DFT results

Calculations on RuCaB [P4/nmm, no. 129] with HISS yield a volume of 21.7 Å³/atom.
Calculations on Ba2TeSeS2 [Pm] with HSE06+D3 yield a volume of 31.9 Å³/atom.
Calculations on NbK<sub>2</sub>FrO<sub>4</sub> [I-42m, no. 121] with r2SCAN yield a volume of 22.0 Å³/atom.
Calculations on Bi<sub>2</sub>TeSe<sub>3</sub>Cl<sub>8</sub> [P1, no. 1] with r2SCAN+D3(BJ) yield a volume of 30.6 Å³/atom.
With vdW-DF-cx, we obtain for In<sub>4</sub>Al<sub>2</sub>N<sub>4</sub>SbP [Cm, no. 8] a volume of 18.0 Å³/atom.
With r2SCAN, we obtain for Pb5SSe2Te2 [Immm] a volume of 31.1 Å³/atom.
Calculations on Zn2HgO3 [C2/m] with PBEsol yield a volume of 11.9 Å³/atom.
With MACE-MPA-0 (machine-learned potential), we obtain for CdSiO<sub>3</sub> [R-3, no. 148] a volume of 10.7 Å³/atom. In experiments on CdSiO3 (P21/c), the volume is 12.62 Å³/atom (293 K, diffraction).
With LDA, we obtain for YBiNb2O8 [I-4] a volume of 12.3 Å³/atom.
With r2SCAN+SOC, we obtain for BiNbZr [Fmmm, no. 69] a volume of 22.4 Å³/atom.
With PET-MAD-S 1.6 (machine-learned potential), we obtain for RbSbTe<sub>2</sub> [R3m, no. 160] a volume of 38.0 Å³/atom.
Calculations on Nb<sub>2</sub>TiB<sub>2</sub> [P4/mbm, no. 127] with PBEsol yield a volume of 12.0 Å³/atom.
Calculations on AgAuS<sub>4</sub> [P2/c, no. 13] with PET-OMat-S (machine-learned potential) yield a volume of 21.7 Å³/atom.
With r2SCAN, we obtain for Zn<sub>3</sub>Ag<sub>4</sub> [I4/mmm, no. 139] (remark: doubtful: it relaxed to a cell whose proportions differ from the given one's by over 8%) a volume of 15.8 Å³/atom.
Calculations on α-VNaO<sub>3</sub> with HSE06 yield a volume of 14.3 Å³/atom. Experimentally, VNaO3 (Cc) has a volume of 13.74 Å³/atom (diffraction).
Calculations on Zr3S2Se4 [R3] with r2SCAN+D3(BJ) yield a volume of 24.6 Å³/atom.
With MACE-MPA-0 (machine-learned potential), we obtain for Nb<sub>2</sub>S<sub>3</sub> [C2/m, no. 12] a volume of 18.1 Å³/atom.
With PBEsol, we obtain for GaAlBa<sub>3</sub>GeSi [Cc, no. 9] a volume of 30.4 Å³/atom.
Calculations on CuTa<sub>5</sub> [P-1, no. 2] with EAM (force field) (remark: doubtful: it relaxed to a cell whose proportions differ from the given one's by over 8%) yield a volume of 17.0 Å³/atom.
Calculations on GaCr<sub>2</sub>C [R-3m, no. 166] with PBEsol yield a volume of 11.0 Å³/atom.
With r2SCAN, we obtain for Cu4Hg2Si2S4Te3Se [P1] a volume of 22.7 Å³/atom.
With PBEsol, we obtain for AlInAsSb [Pmn2<sub>1</sub>, no. 31] a volume of 28.5 Å³/atom.
With HSE06, we obtain for ZrHf<sub>3</sub>Se<sub>4</sub>H<sub>8</sub> [R3m, no. 160] a volume of 12.0 Å³/atom.
Calculations on Ru<sub>5</sub>Si [P2/m, no. 10] with PBEsol yield a volume of 13.3 Å³/atom.
Calculations on Ru<sub>8</sub>V [I4/mmm, no. 139] with r2SCAN yield a volume of 13.5 Å³/atom.
Calculations on Cd<sub>3</sub>BeSeTe<sub>3</sub> [Cm, no. 8] with r2SCAN yield a volume of 30.2 Å³/atom.
Calculations on Ba2Y2TeSe3H2 [Fmmm] with r2SCAN yield a volume of 27.8 Å³/atom.
Calculations on MoTi<sub>5</sub> [Cmmm, no. 65] with HISS yield a volume of 16.8 Å³/atom.
With PBEsol, we obtain for RbGeH<sub>3</sub> [P2<sub>1</sub>/m, no. 11] a volume of 17.9 Å³/atom.
With PBEsol, we obtain for HfZr3O8 [I-42m] a volume of 11.0 Å³/atom.
Calculations on Nb<sub>3</sub>ZrC<sub>3</sub> [R3m, no. 160] with MACE-MPA-0 (machine-learned potential) yield a volume of 13.1 Å³/atom.
With PBEsol, we obtain for AlInTe<sub>3</sub> [P2<sub>1</sub>/c, no. 14] a volume of 33.3 Å³/atom.